With DFT-LDA, we obtain for CaAgSeCl in R-3m (remark: doubtful: it relaxed to a cell whose proportions differ from the given one's by over 8%) a frequency of the lowest Γ-point optical mode (negative values denote imaginary frequencies) of 57.75 cm-1.
With DFT (PBEsol), we obtain for Ga6PAs3Sb2 in P-4m2 (remark: doubtful: the gap is so narrow that the bands may be crossed or inverted) a calculated energy band gap of 0.08 eV.
Calculations on Ga2AlP2Sb in P3m1 (at a pressure of 1.5 GPa) with DFT (PBEsol) (remark: without LO-TO splitting) yield a highest phonon wavenumber at q = 0 (without LO–TO splitting) of 427 cm-1.
Calculations on ordered Mg0.75Zn0.25S in Cmmm with DFT (PBEsol) (remark: without LO-TO splitting) yield a highest phonon wavenumber at q = 0 (without LO–TO splitting) of 351 cm-1.
Calculations on TiCuGe in P4/nmm (on the lattice of ZrCuGe) with BLYP yield an electronic density of states near the Fermi level (within about 0.2 eV) of 0.640 states/eV per atom.
With BEEF-vdW, we obtain for Rb2AuI in P4/mmm a θD from elastic constants of 112.0 K.
Calculations on InCoF6 in R-3 with r2SCAN meta-GGA (remark: doubtful: the run may have ended in a false, metastable or unconverged electronic or spin state) yield an electronic density of states near the Fermi level (within about 0.2 eV) of 0.658 states/eV per atom and a DOS spin polarization near EF of -100 %.
With MACE-MPA-0 (machine-learned potential), we obtain for Ca3SrTa2O9 in P63/m an E_f of -3.20 eV atom⁻¹.
With r2SCAN+rVV10, we obtain for PtTe5 in Cmmm (at a pressure of 4.5 GPa) a lattice parameter along the a axis of 3.941 Å, a cell length b of 13.99 Å, a c of 5.890 Å, a theoretical density of 8.516 g/cm³, an average nearest-neighbor distance of 2.819 Å and a shortest bond length from Te to its first coordination sphere of 2.671 Å.
Calculations on Cs2Bi2O5 in P1 with DFT (PBEsol) yield a total (electronic + ionic) dielectric constant of 13.5.
Calculations on LaScGe2O7 in C2 with optB88-vdW yield an electron band mass of 0.50 m0.
With r2SCAN meta-GGA, we obtain for 3R-silver gallate ([0001] axis strained uniaxially by -3%) a mean atomic volume of 11.9 A^3/atom. When unstrained AgGaO2 (Pna21) is measured, the volume is 13.59 Å³/atom (293 K, diffraction).
Calculations on tetragonal InTe in I4/mcm with HSE06 hybrid DFT yield a mean atomic volume of 33.0 A^3/atom. In experiments on InTe (Fm-3m), the volume is 29.22 Å³/atom (diffraction).
Calculations on ZrSiSe in P4/nmm with SCAN+rVV10 yield a mean atomic volume of 18.7 A^3/atom. When it is measured, the volume is 18.30 Å³/atom (diffraction).
Calculations on Sn5Se3Te2 in Immm with r2SCAN meta-GGA yield a mean atomic volume of 29.3 A^3/atom.
With HSE06 hybrid DFT, we obtain for TiNb2AlC2 in P3m1 (remark: doubtful: it includes the strain energy of another functional's geometry) an E_f of -0.80 eV atom⁻¹.